Calculated properties

Q: What does r²SCAN give for SrCuGa2Si [Imm2]?
A: The σ_abs/V for a small spherical nanoparticle in water at λ = 400–700 nm is 11 μm²/μm³ and the σ_abs/V for a small spherical nanoparticle in water at λ = 700–1350 nm is 7.2 μm²/μm³.

Q: What does r²SCAN give for Hf2Al3Ge3 [P-4m2]?
A: The smallest aluminum–aluminum separation d_min is 2.72 angstrom, the shortest Al–Ge distance is 2.72 angstrom and the shortest Hf–Ge distance is 2.73 angstrom.

Task: estimate the r²SCAN result for Mg2ZnGa [P4/mmm].
Answer: real permittivity ε′ at 633 nm -25 and ε″(633 nm) 6.5

Task: estimate the r²SCAN result for CoNi9Ga2 [P4/mmm].
Answer: unscreened Drude plasma energy 4.24 eV, smallest principal Drude plasma energy ħω_p 3.68 eV, first (lowest) plasmon energy 13.10 eV, localised surface plasmon Q factor (−ε_1/ε_2) for 633 nm light 0.55, solar absorptance α_s (opaque) 30 % and luminous transmittance of a 10 nm thick film 19 %

Task: estimate the r2SCAN+rVV10 result for La3SbS6 [Cmc21].
Answer: distance to the convex hull 49 meV/atom, atomization energy per atom 5.33 eV atom⁻¹, theoretical density 4.48 g/cm³ and energy of formation including the spin-orbit interaction -1.933 eV atom⁻¹

Q: What does HSE06 give for Ca3GaN3 [Cmcm]?
A: The computed E_g^dir is 1.34 eV and the computed band gap with SOC is 1.34 eV.

Task: estimate the r²SCAN result for HfN [P63/mmc].
Answer: number of 5d electrons per hafnium atom in filled states 2.4, Hf 5d-band center vs. E_F (occupied states) -4.56 eV, number of 2p electrons per nitrogen atom in filled states 4.1 and N 2p-band center vs. E_F (occupied states) -5.70 eV

Q: What does r²SCAN give for PrCu2Si2 [I4/mmm]?
A: The (ρλ)_max (worst transport axis) is 16.2 ×10⁻¹⁶ Ω m².

Q: What does r²SCAN give for Mg2FeRhAs2 [Ibam]?
A: The max. atomic-sphere spin moment m_s is 2.72 μ_B.

Q: What does r2SCAN+U+rVV10 shifted to the HSE06 gap give for ordered Rb0.5K0.5VBr4 [R-3]?
A: The threshold energy for direct absorption of 1 per micrometer is 3.25 eV, the computed optical absorption onset relative to E_g is 0.03 eV, the threshold energy for direct absorption of 10 per micrometer is 3.39 eV, the direct absorption coefficient at 589 nm is 0.00 per μm and the ideal PCE at 0.5 μm absorber thickness (direct transitions only) is 2.2 %.

Task: estimate the r²SCAN result for LaSc5Al4 [P4/mmm].
Answer: CIE 1976 lightness 83, CIE 1976 a* coordinate -1, b* coordinate in CIELAB colour space 3 and C* (CIELAB color) 3

Task: estimate the r2SCAN+U result for RaGdCuO2(BO3) [P4bm].
Answer: max. atomic-sphere spin moment m_s 6.90 μ_B, average spin splitting in the highest 1 eV of occupied states 0.016 eV, average spin splitting in the lowest 1 eV of unoccupied states 0.011 eV and total energy of the lowest non-AM ordering minus that of the lowest AM ordering 0.0 meV per magnetic atom

Task: estimate the r²SCAN result for RbNbO(SO4)2 [Pnma].
Answer: shortest S–O distance 1.43 angstrom, shortest Nb–O distance 1.69 angstrom and shortest Rb–O distance 2.77 angstrom

Q: What does r²SCAN give for La3Mg2In [P4/mmm]?
A: The μ_0M is 0.013 T and the spin polarisation P(E_F) is -4 %.

Q: What does r²SCAN give for Cs3NaCa2F9 [P-3m1]?
A: The absolute value of the nuclear quadrupole coupling constant of calcium is 0.219 MHz and the highest-frequency Ca NQR line is 0.047 MHz.

Task: estimate the HSE06 result for BiCoOsO6 [P312].
Answer: computed band gap 0.00 eV

Task: estimate the r2SCAN+U+rVV10 result for CsTl2CuCl5 [I422].
Answer: cell volume per atom 28.6 Å3/atom

Task: estimate the r²SCAN result for La2NiPt3Ga4 [P-4m2].
Answer: number of 5d electrons per platinum atom in filled states 8.9, Pt 5d-band center vs. E_F (occupied states) -3.66 eV, number of 4s electrons per gallium atom in filled states 1.2, Ga 4s-band center vs. E_F (occupied states) -6.76 eV, number of 4p electrons per gallium atom in filled states 2.1 and Ga 4p-band center vs. E_F (occupied states) -3.11 eV

Task: estimate the r²SCAN result for AgPt2S4 [Fd-3m].
Answer: N(E_F) including spin-orbit coupling 0.66 per eV per atom

Q: What does r²SCAN give for CaNiZn2 [Cmcm]?
A: The heat of formation is -0.27 eV atom⁻¹.

Task: estimate the r²SCAN result for NbWMo [C2/m].
Answer: Bader volume averaged over Nb sites 14.4 Å3, Bader volume averaged over W sites 18.3 Å3 and Bader volume averaged over Mo sites 16.5 Å3

Q: What does r²SCAN give for Ce3Ga4Cl [I4/mcm]?
A: The smallest gallium–gallium separation d_min is 2.59 angstrom and the shortest Ce–Cl distance is 2.81 angstrom.

Task: estimate the r²SCAN result for Sr2Pt4AuGe3 [P-4m2].
Answer: N(E_F) including spin-orbit coupling 0.46 per eV per atom

Task: estimate the r²SCAN result for Ca2Ir3AuGa4 [P-4m2].
Answer: heat of formation -0.64 eV atom⁻¹

Task: estimate the r²SCAN result for Nb6VRu5 [Cmmm].
Answer: number of 4d electrons per niobium atom in filled states 4.1, Nb 4d-band center vs. E_F (occupied states) -3.25 eV, number of 3d electrons per vanadium atom in filled states 4.0, V 3d-band center vs. E_F (occupied states) -1.72 eV, number of 4d electrons per ruthenium atom in filled states 7.2 and Ru 4d-band center vs. E_F (occupied states) -3.54 eV

Task: estimate the r2SCAN+rVV10 result for UI3Cl [C2/m].
Answer: Cl-site V_zz 2.63 ×10²¹ V/m², quadrupole asymmetry parameter for chlorine 0.08, absolute value of the nuclear quadrupole coupling constant of chlorine 5.19 MHz and highest-frequency Cl NQR line 2.60 MHz

Q: What does r2SCAN+rVV10 give for Ac6ZnSi2S14 [P3]?
A: The cell volume per atom is 25.3 Å3/atom.

Q: What does r²SCAN give for Ti5Nb5Ge6 [Amm2]?
A: The reflectance at 450 nm is 49 %, the reflectance at 550 nm is 52 %, the reflectance at 633 nm is 53 % and the reflectance at 650 nm is 54 %.

Task: estimate the r²SCAN result for ordered Hf0.5Zr0.5RhBi [Pm].
Answer: distance to the convex hull 0.0 meV/atom, atomization energy per atom 5.37 eV atom⁻¹, theoretical density 11.36 g/cm³ and energy of formation including the spin-orbit interaction -0.739 eV atom⁻¹

Task: estimate the r2SCAN+U result for CaMnAmTiO6 [Pc].
Answer: average Bader charge of Ca 1.60 e, average Bader charge of Mn 1.84 e, average Bader charge of Am 2.10 e, average Bader charge of Ti 2.35 e and average Bader charge of O -1.31 e

Q: What does r2SCAN shifted to the HSE06 gap give for Am2Sn2O7 [Fd-3m]?
A: The n_∞ is 2.09, the high-frequency relative permittivity is 4.36, the optical constant n at 589 nm is 2.20, the threshold energy for direct absorption of 1 per micrometer is 2.59 eV, the computed optical absorption onset relative to E_g is 0.09 eV and the threshold energy for direct absorption of 10 per micrometer is 2.83 eV.

Task: estimate the r2SCAN+rVV10 result for SnTe [P63/mmc].
Answer: bulk modulus divided by modulus of rigidity 1.96, longitudinal acoustic velocity 3.37 km s⁻¹, transverse speed of sound 1.85 km s⁻¹, average acoustic velocity 2.07 km s⁻¹, Debye temperature 193 K and minimum lattice thermal conductivity 0.39 W/m-K
As measured, SnTe (Fm-3m) has a longitudinal speed of sound of 3005 m/s, a transverse speed of sound of 1750 m/s, or 1.75 km/s (ultrasonic pulse echo) and a mean speed of sound of 2.066 km/s (polycrystal, 295 K, ultrasonic pulse-echo). As measured, SnTe (phase not stated) has a Debye temperature of 141 K (85 to 250 K, from 125Te recoil-free fraction, Debye model, Mössbauer recoil-free fraction).